First-principles data

L12 Pt3Pb in Pm-3m by r²SCAN → volume 17.1 Å³/atom; vs expt.: volume 16.71 Å³/atom (diffraction)